Sr₂HfTiO₆ (Amm2), +3% (001) biaxial strain, out-of-plane dimension fixed / DFT (r2SCAN) / average nearest-neighbor distance ⟨d_NN⟩: 2.093 Å / maximum first-shell Ti–neighbour separation r_max: 1.980 Å
TeBr2 (P42/mnm) / rev-vdW-DF2 / calculated E_gap: 0.64 eV
In₄NAs₃ (R3m), +2.4% (10-10) biaxial strain, out-of-plane dimension fixed / DFT (LDA) (remark: doubtful) / strain-induced change in total energy: 13.06 meV/atom
zinc-blende CdO / DFT (PBEsol) / mean atomic volume: 16.3 Å³/atom; vs expt.: CdO (Fm-3m): volume = 12.94 Å³/atom (diffraction)